According to optB88-vdW, Y2PdAg (P4/mmm) (+1% biaxial strain in the (110) plane) has an electronic DOS in a window of about ±0.2 eV centered on the Fermi energy of 0.795 states/eV per atom, a strain energy Es of 1.567 meV/atom and an average in-plane stress (tensile positive) of 1.112 GPa.
According to SCAN, Hg3SeSnTe3 (P4/mmm) (on the lattice of Pb3SnSeTe3) has an electronic DOS in a window of about ±0.2 eV centered on the Fermi energy of 0.560 states/eV per atom.
At the r2SCAN level, Heusler AlCo2Ti (+2.4% biaxial strain in the (001) plane) shows an electronic DOS in a window of about ±0.2 eV centered on the Fermi energy of 0.317 states/eV per atom, a Fermi-surface average of vF of 4.090 10⁵ m/s, a degree of spin polarisation around EF of 97.34 %, a maximum spin magnetic moment on a single atom of 0.845 μ_B, a strain energy Es of 14.33 meV/atom and an average in-plane stress (tensile positive) of 7.459 GPa. In the lab, unstrained AlCo2Ti (Fm-3m) shows an ordered moment of 0.35 μB (for Co).
According to SCAN, Au2Pd3Sr (P6/mmm) has an electronic DOS in a window of about ±0.2 eV centered on the Fermi energy of 0.581 states/eV per atom.
According to r²SCAN+rVV10, CoCu8 (I4/mmm) has an electronic DOS in a window of about ±0.2 eV centered on the Fermi energy of 0.325 states/eV per atom, a degree of spin polarisation around EF of -9.95 % and a maximum spin magnetic moment on a single atom of 1.837 μ_B.
At the PBEsol+SOC level, CrTa3 (P4/mmm) (on the lattice of Ta3W) shows an electronic DOS in a window of about ±0.2 eV centered on the Fermi energy of 1.434 states/eV per atom and a maximum spin magnetic moment on a single atom of 0.000 μ_B.
According to r²SCAN+rVV10, AsPd5Zr (P4/mmm) has an electronic DOS in a window of about ±0.2 eV centered on the Fermi energy of 0.352 states/eV per atom.
According to HSE06, Au2ErGa2Sr (P-3m1) has an electronic DOS in a window of about ±0.2 eV centered on the Fermi energy of 0.402 states/eV per atom, a degree of spin polarisation around EF of -3.46 % and a maximum spin magnetic moment on a single atom of 3.032 μ_B.
At the WC level, RuAu (P4/nmm) shows an electronic DOS in a window of about ±0.2 eV centered on the Fermi energy of 0.827 states/eV per atom and a Fermi-surface average of vF of 4.098 10⁵ m/s.
According to HSE06, AsIn3S2 (Immm) (on the lattice of Sc3AsS2) has an electronic DOS in a window of about ±0.2 eV centered on the Fermi energy of 0.214 states/eV per atom.
At the mBEEF level, Al4CaZn (F-43m) (on the lattice of CaMgAl4) shows an electronic DOS in a window of about ±0.2 eV centered on the Fermi energy of 0.432 states/eV per atom.
According to PBEsol, Au2BaGaGe (I-4m2) has an electronic DOS in a window of about ±0.2 eV centered on the Fermi energy of 0.464 states/eV per atom.
According to PBEsol, CuC2N2Te2 (P-1) has an electronic DOS in a window of about ±0.2 eV centered on the Fermi energy of 0.117 states/eV per atom.
At the PBEsol level, MoNNb (P4/nmm) shows an electronic DOS in a window of about ±0.2 eV centered on the Fermi energy of 0.297 states/eV per atom.
According to PBEsol, IrPd (R-3m) has an electronic DOS in a window of about ±0.2 eV centered on the Fermi energy of 1.319 states/eV per atom, a Fermi-surface average of vF of 4.488 10⁵ m/s, a direction-averaged Drude plasma frequency of 7.931 eV, a Drude ħω_p (ab-plane component) of 7.818 eV, a free-carrier plasma energy in the c direction of 8.151 eV and a bulk resistivity × MFP, directional mean of 4.562 10⁻¹⁶ Ω m².
At the LDA level, AlPt (Pm-3m) (on the lattice of ScPt) shows an electronic DOS in a window of about ±0.2 eV centered on the Fermi energy of 0.377 states/eV per atom.